DFT results

[PBE] CdSe4Zn3 (P-43m, cubic), Mg replacing Cd (Mg_Cd), 1 of 4 replaced: computed width of the largest electronic gap close to E_F = 1.027 eV, computed energy separation between the highest filled and lowest empty states = 1.027 eV; vs lab value: CdSe4Zn3 (alloy, F-43m): band gap 2.46 eV (film, 15 K, photoluminescence)
[WC] PbSnSTe (R3m), neutral Pb vacancy, 28-atom cell: computed width of the largest electronic gap close to E_F = 0.303 eV, computed energy separation between the highest filled and lowest empty states = 0.000 eV
[HSE06@PBE] C2PbSi (R3m, rhombohedral), (0001) biaxial strain ε_∥ = -1%, ordered-cell indexing: computed width of the largest electronic gap close to E_F = 1.172 eV, computed energy separation between the highest filled and lowest empty states = 1.172 eV
[LDA] Ge6Si5Sn (C2, monoclinic): computed width of the largest electronic gap close to E_F = 0.501 eV, computed energy separation between the highest filled and lowest empty states = 0.501 eV
[PBEsol] MgO3Zn2 (P31m, trigonal): computed width of the largest electronic gap close to E_F = 1.428 eV, computed energy separation between the highest filled and lowest empty states = 1.428 eV; vs lab value: MgO3Zn2 (alloy, P63mc): band gap 3.99 eV (film, optical transmission)
[HSE06+D3(BJ)] AsMg2Na2Sb (Pmma, orthorhombic), Te replacing Sb (Te_Sb), 1 of 4 replaced: computed width of the largest electronic gap close to E_F = 1.613 eV, computed energy separation between the highest filled and lowest empty states = 0.000 eV
[GFN1-xTB (tight binding)] Ge3Si5 (Pm), As substituting for Si (site 1 of 5), 5% As: computed width of the largest electronic gap close to E_F = 0.289 eV, computed energy separation between the highest filled and lowest empty states = 0.000 eV
[PBE] InGaAl2O6 (R3): computed width of the largest electronic gap close to E_F = 2.955 eV, computed energy separation between the highest filled and lowest empty states = 2.955 eV
[PBEsol] Mg2O3Zn (P-3m1, trigonal), Sb replacing Mg (Sb_Mg), biaxial ε_∥ = +1.2% in (0001) ({111} in cubic indices), 1/8 substitution: computed width of the largest electronic gap close to E_F = 1.404 eV, computed energy separation between the highest filled and lowest empty states = 0.000 eV
[HSEsol] AlN3Sc2 (I4/mmm, tetragonal): computed width of the largest electronic gap close to E_F = 1.262 eV, computed energy separation between the highest filled and lowest empty states = 1.262 eV
[HSE06@PBE] CsH2PO4 (P21/m), Ge substituting for P, 1 in 4: computed width of the largest electronic gap close to E_F = 4.951 eV, computed energy separation between the highest filled and lowest empty states = 1.029 eV, total spin magnetic moment of the cell = 1 Bohr magnetons, largest atomic spin magnetic moment = 0.196 Bohr magnetons
[r²SCAN] BiCa2NbO6 (Amm2, orthorhombic), La replacing Ca (La_Ca), 1 of 8 replaced: computed width of the largest electronic gap close to E_F = 1.345 eV, computed energy separation between the highest filled and lowest empty states = 1.099 eV